Computed values

Compound & Symmetry & Method & ΔE$_f$ [eV/atom] & experiment \\
\hline
Cr2 Fe1 O8 Tl1 & C2/m & r²SCAN+U & -1.6 & - \\
Mn1 Na1 O2 & I$\bar{4}$2d & r²SCAN & -1.9 & - \\
P1 Ti1 V1 & P$\bar{6}$2m & r²SCAN & -1.1 & - \\
K1 Ni1 O5 Y2 & Immm & r²SCAN+U & -2.7 & - \\
Co3 Fe1 Sc2 & R$\bar{3}$m & PBE & -0.3 & - \\
Rb2ZrI6 & P4/mnc & r²SCAN+rVV10 & -1.4 & - \\
Bi1 Sb1 Ti6 & Pm$\bar{3}$ & PBE & -0.2 & - \\
Ce1 Fe2 Si2 & I4/mmm & r²SCAN & -0.5 & - \\
Nb2 Pd1 Ta2 & Fmmm & r²SCAN & -0.1 & - \\
Na2Ni2O4I & P2/m & r²SCAN & -1.3 & - \\
C1 Fe8 Ga2 & Cmmm & r²SCAN & 0.0 & - \\
Al4 C5 Hf2 & R$\bar{3}$m & r²SCAN & -0.5 & - \\
Cr1 F6 K2 Na1 & P4/mmm & r²SCAN+U & -3.0 & - \\
Ni1 O2 & Pnnm & r²SCAN+U & -0.6 & - \\
Br2 Cl2 Cs1 Mg1 Rb1 & Pnma & r²SCAN & -2.1 & - \\
Bi2Mn5O12 & R-3 & r²SCAN & -1.8 & - \\
As2 O3 Se2 Sr2 & C2 & r²SCAN & -1.8 & - \\
Ca1 Na2 O4 Pb1 & P2/c & r²SCAN & -1.9 & - \\
C3 Cl2 N2 O2 & C2/m & r²SCAN+D4 & -0.2 & - \\
2H-GdI$_2$ & - & r²SCAN+rVV10 & -1.5 & - \\
C1 In2 Li2 Ni4 & P4/mmm & r²SCAN & -0.1 & - \\
Fe1 O1 & P2$_1$/m & r²SCAN+U & -1.4 & Fe1 O1 (Fm-3m): formation enthalpy -64.62 kcal/mol, or -1.401 eV/atom (298 K) \\
Li5Sn & Immm & r²SCAN & -0.3 & - \\
O3 Sn1 Ti1 & R3m & r²SCAN+rVV10 & -2.5 & - \\
Cu2GeS3 & Cmc21 & r²SCAN & -0.4 & Cu2GeS3 (Cc): formation enthalpy -213.7 kJ/mol (298 K, EMF with Cu4RbCl3I2 solid electrolyte) \\
Cs3 Ni1 O6 & P$\bar{1}$ & r²SCAN+U & -1.1 & - \\
KVI3 & Fddd & r²SCAN+U+rVV10 & -1.1 & - \\
B1 C4 Sc3 & Immm & r²SCAN & -0.3 & - \\
C$_3$H$_3$S$_2$I & P$\bar{1}$ & r²SCAN+D4 & 0.0 & - \\
Na1 S2 Sb1 & Pc & rev-vdW-DF2 & -0.7 & - \\
As1 Mn2 Na1 Te1 & P2$_1$/m & r²SCAN+rVV10 & -0.6 & - \\
C2 Nb1 W1 & P$\bar{6}$m2 & PBE & -0.1 & - \\